First-principles data

[PBEsol] beta-Sn [I41/amd], -1.2% biaxial strain in the (100) plane: electron-phonon coupling parameter = 0.725, electron mean free path (EMFP) at 300 K = 9.666 nm; vs measured: unstrained Sn (I41/amd): electron–phonon coupling constant 0.71 (point-contact (transport-like) lambda, free-electron model, point-contact spectroscopy)
[LDA (VWN)] NiRu [P4/mmm]: D(E) averaged from about 0.2 eV below to about 0.2 eV above EF = 1.347 states/eV per atom, Fermi velocity averaged over the Fermi surface = 3.776 10⁵ m/s
[LC-ωPBE] tetragonal Ba4Ge3O10 [I4/mmm]: V/N = 13 Å3/atom
[bond-order (force field)] ZnTe [P6422], -2.4% biaxial strain in the (11-20) plane (remark: doubtful: it relaxed to a cell whose proportions differ from the given one's by over 8%): V/N = 24 Å3/atom; vs measured: unstrained ZnTe (F-43m): volume 28.08 Å³/atom (diffraction)
[optB86b-vdW] orthorhombic Pd2CaAs2P2 [Immm]: V/N = 21 Å3/atom
[r²SCAN] monoclinic Na2RbCsBrCl3 [Cm]: V/N = 32 Å3/atom
[r2SCAN+D3(BJ)] AcF2I [P-3m1], -0.8% uniaxial strain along [1-100]: calculated direct band gap = 4.870 eV
[AK13] TiIrCdAl [F-43m] (remark: doubtful): relative permittivity εr (electronic contribution, averaged over directions) = 26.45, long-wavelength index of refraction (isotropic average) = 5.143
[PBEsol] monoclinic Tl2LiRbBrCl3 [Pm]: relative permittivity εr (electronic contribution, averaged over directions) = 3.395, long-wavelength index of refraction (isotropic average) = 1.843
[PBEsol] orthorhombic AgYS2 [P212121], fixed YAgSe2 cell (remark: without LO-TO splitting): highest Γ-point phonon frequency = 310 cm^-1
[PBEsol] orthorhombic V2BC [Amm2] (remark: without LO-TO splitting): highest Γ-point phonon frequency = 679 cm^-1
[r²SCAN] triclinic AgSiF6 [P-1]: min. optical phonon freq. at Γ (imag. as negative) = 92.52 cm^-1